Computed values

r²SCAN run on Cu2S (Cmcm) finished: V/N = 16.2 Å³/atom; vs experimental value: Cu2S (P43212): volume = 15.02 Å³/atom (diffraction)
PBE run on monoclinic K₃InF₆ (P2₁/c) finished: V/N = 18.7 Å³/atom; vs experimental value: K3InF6 (Fd-3): volume = 17.36 Å³/atom (diffraction)
r2SCAN+rVV10 run on tetragonal CrO₂ (I4̄2d) finished: density = 2.93 g/cm³, cohesive energy Ec = 5.08 eV atom⁻¹, D(EF) = 0.096 per eV per atom; vs experimental value: CrO2 (P42/mnm): cohesive energy = 5.16 eV per atom; CrO2 (rutile, P42/mnm): density = 4.89 g/cm³ (X-ray density)
rev-vdW-DF2 run on ZnF2 (P42/nmc) finished: ΔHf = -2.34 eV atom⁻¹; vs experimental value: ZnF2 (P42/mnm): formation enthalpy = -764.4 kJ/mol (298 K, fluorine bomb calorimetry)
PBEsol+DMFT at 600 K, paramagnetic run on cubic SrLaV₂O₆ (Fm3̄m), double counting: following, kelvin: 600 finished: PM-state E_gap (DMFT) = 0.0 eV, m*/m_DFT from DMFT = 2.3, linear specific-heat coefficient γ (DMFT, per f.u.) = 25.1 mJ/(mol K²), maximum persistent local magnetic moment along one axis in the paramagnetic state (DMFT) = 0.9 Bohr magnetons, maximum root-mean-square z component of the instantaneous local moment in DMFT = 1.74 Bohr magnetons
r2SCAN+rVV10 run on trigonal Bi₂Te₃ (P3̄m1) finished: elastic shear modulus = 14 GPa, elastic modulus = 35 GPa; vs experimental value: Bi2Te3 (R-3m): shear modulus = 18 GPa (polycrystal, 300 K, resonant ultrasound), Young's modulus = 32 GPa
r²SCAN run on orthorhombic V₃Mo₂B₆ (Cmmm) finished: B0 = 305 GPa
HSE06 run on tetragonal SrAu₂O₂ (I4₁/amd) finished: calculated energy gap = 2.22 eV
r2SCAN+rVV10 run on orthorhombic Cs₂CuBr₄ (Pnma) finished: V/N = 36.2 Å³/atom; vs experimental value: volume = 37.52 Å³/atom (diffraction)
PBE run on rhombohedral Tl₂Sr₂Se₃ (R3̄m) finished: magnetic moment per atom = 0.00 μ_B/atom
r²SCAN run on Li2TiCl4 (Imma) finished: density = 2.36 g/cm³, energy above the lowest-energy combination of other phases = 13 meV/atom, cohesive energy Ec = 3.81 eV atom⁻¹
r2SCAN+rVV10 run on MnFeO3(OH) (Pm) finished: elastic shear modulus = 118 GPa, elastic modulus = 291 GPa
HSE06 run on CsKBiAs (P212121) finished: calculated energy gap = 0.78 eV
r²SCAN run on rhombohedral Li₃Mg₃Cu (R3m) finished: ΔHf = -0.02 eV atom⁻¹
a learned potential, on a structure that the potential relaxed and DFT didn't run on trigonal Sr₂YAs₂ (P3̄m1) finished: volume of the MLFF-optimized structure without DFT optimization = 34.16 Å³/atom, E_f (MLIP energy and geometry, not DFT-relaxed) = -1.256 eV atom⁻¹, machine-learned force field energy above the hull of competing phases (MLFF-optimised geometry, not optimised by DFT) = 107 meV/atom
r²SCAN run on CrNbO4 (I41md) finished: B0 = 224 GPa; vs experimental value: CrNbO4 (alloy, P42/mnm): bulk modulus = 180 GPa
r2SCAN+D4 run on HgO (Ibca) finished: ΔHf = -0.36 eV atom⁻¹; vs experimental value: HgO (red, Pnma): formation enthalpy = -90.8 kJ/mol (298.15 K)
r²SCAN run on orthorhombic YScGe₂ (Amm2) finished: calculated energy gap = 0.00 eV
r2SCAN+rVV10 run on BaCaGe (Pnma) finished: elastic shear modulus = 20 GPa, elastic modulus = 51 GPa
r2SCAN+rVV10 run on orthorhombic Mn₂TlAsTe (Ama2) finished: maximum local magnetic moment = 4.02 Bohr magnetons, saturation magnetic polarisation Js = 0.00 T, absolute DOS spin polarization at EF = 0.0 %, lowest energy among non-FM spin configurations, referenced to FM = -82.8 meV per magnetic atom
r²SCAN run on EuTcH8 (C2/m) finished: density = 5.09 g/cm³, energy above the lowest-energy combination of other phases = -4 meV/atom, cohesive energy Ec = 3.00 eV atom⁻¹
r²SCAN run on TiAuAl (F-43m) finished: density = 8.09 g/cm³, energy above the lowest-energy combination of other phases = 44 meV/atom, cohesive energy Ec = 4.40 eV atom⁻¹
r²SCAN run on KIr(PO4)2 (C2/m) finished: ΔHf = -1.89 eV atom⁻¹
r²SCAN run on trigonal Hf₃MoRe₅ (P3̄m1) finished: elastic shear modulus = 56 GPa, elastic modulus = 156 GPa